Calculated properties

At the DFT-PBEsol level, the (010) surface plane of monoclinic YTaO₄ (yttrium tantalum oxide) (P2₁/c) (7.4 Å thick film) shows a calculated lowest direct bandgap of 3.542 eV. Experimentally, bulk YTaO4 (C2/c) has an optical gap of 5.0 eV (single crystal, absorption edge from Tauc plots of polarized transmittance).
According to PBE0@PBE, the (11-20) surface of rhombohedral CsGeBr3 (R3m) (8.0 Å film) has a calculated band gap of 4.1 eV.
According to DFT-PBEsol, a neutral As-on-Al antisite (site 2 of 5) in Al5PAs4 (R3m) (40-atom cell) has an average outward displacement of the defect's nearest neighbors of 0.111 Å and a largest atomic shift in the host crystal of 0.125 Å.
At the DFT-PBE level, the (11-20) surface of GaAl4Sb5 (R3m) (4.4 Å film) shows a surface energy of 0.4 J/m2.